Computed values

## monoclinic Al3CuLa4O12 (No. 15)
r²SCAN results
maximum local moment m_max: 0.94 Bohr magnetons
saturation magnetisation μ_0M_s: 0.00 T
ferromagnetic stabilization energy relative to the lowest competing magnetic order: -133 meV per magnetic atom

## rhombohedral TlGeCl3 (No. 160)
r2SCAN+rVV10 results
D_calc: 4.28 g cm⁻³
cohesive energy per atom: 3.12 eV/atom

## triclinic BaZn3N3H6F5 (No. 1)
HSE results
volume: 13.9 Å^3/atom

## monoclinic CdIr5NiMgB2 (No. 10)
r²SCAN results
D_calc: 15.04 g cm⁻³
energy above the convex hull of competing phases: 43 meV/atom
cohesive energy per atom: 5.80 eV/atom
D(EF): 0.43 per eV per atom

## rhombohedral CdHgK4Te2 (No. 166)
r2SCAN+rVV10 results
bulk modulus B0: 18 GPa

## trigonal Cd2Ca7Se3S6 (No. 164)
HSE results
calculated electronic band gap: 2.04 eV

## tetragonal Zn4Ba4Ge19(100) slab (No. 121)
r²SCAN results
electron work function: 3.38 eV

## triclinic SbSeS5 (No. 1)
HSE results
calculated electronic band gap: 2.38 eV

## monoclinic Na2N2O5(31-1) slab (No. 5)
r²SCAN results
surface energy σ: 0.28 J/m2

## Li2AuSn (F-43m)
r²SCAN results
volume: 17.0 Å^3/atom
experiment: volume = 16.68 Å³/atom (diffraction)

## monoclinic Pt2SrBaO6 (No. 11), pH: 7
a Pourbaix diagram (r2SCAN, with tabulated energies of ions and oxides) results
aqueous decomposition free energy ΔG_pbx at 1.23 V and pH 7: 0.24 eV/atom
atomic fraction lost to dissolution or gas evolution at pH 7 and 1.23 V (excluding O and H): 50 %
volume ratio of oxygen-containing solid products to the parent phase at pH 7 and 1.23 V: 0.4

## triclinic Co2Ni5SrO14 (No. 2)
r2SCAN+U results
D_calc: 4.34 g cm⁻³
energy above the convex hull of competing phases: 73 meV/atom

## cubic TiMgN2 (No. 227)
HSE results
ΔEf: -1.44 eV/atom

## V3O6(AsO4) (P-4m2)
r2SCAN+rVV10 results
ΔEf: -2.18 eV/atom

## trigonal Co7Mg4Ge (No. 164)
r²SCAN results
volume: 13.5 Å^3/atom

## trigonal Ti2HfMg (No. 164)
r²SCAN results
D_calc: 6.28 g cm⁻³
energy above the convex hull of competing phases: 82 meV/atom
cohesive energy per atom: 4.29 eV/atom
D(EF): 0.77 per eV per atom

## orthorhombic Ti2Si3Se (No. 63)
r2SCAN+rVV10 results
G: 97 GPa
elastic modulus: 230 GPa

## monoclinic Cd4S4HCl (No. 11)
r2SCAN+rVV10 results
ΔEf: -0.77 eV/atom

## alpha-Hg3S2Cl2 (I213)
r2SCAN+rVV10 results
calculated electronic band gap: 2.42 eV
experiment: band gap = 2.56 eV (indirect)

## rhombohedral TiScC2(01-12) slab (No. 166)
r²SCAN results
remark: on the ScTi side of (01−12), next to Sc and Ti
r2SCAN activation energy for dissociation of adsorbed NH3: 0.32 eV
r²SCAN co-adsorption energy of adjacent NH3 fragments: -3.29 eV

## MgGeAs2 (I-42d)
HSE results
calculated electronic band gap: 1.57 eV

## trigonal ZnAgCaAs2 (No. 156)
r²SCAN results
G: 24 GPa
elastic modulus: 63 GPa

## rhombohedral TcIn23Sc7MgS48 (No. 146)
r²SCAN results
remark: the magnetic order is undecided
magnetic moment per atom: 0.04 μB/atom

## hexagonal Ti3ZnN2(0001) slab (No. 194)
r²SCAN results
surface energy σ: 1.92 J/m2